First-principles data

* tetragonal NbO4Y(001) surface in I41/a, 10.9 Å film: DFT (PBEsol) calculated smallest valence-to-conduction band gap at the same k-point 3.832 eV; vs experimental value: bulk NbO4Y (C2/c): band gap 4.4 eV (transmittance)
* Cl4HgK2(001) surface in C2/m, 6.9 Å film: r2SCAN meta-GGA calculated smallest valence-to-conduction band gap at the same k-point 3.642 eV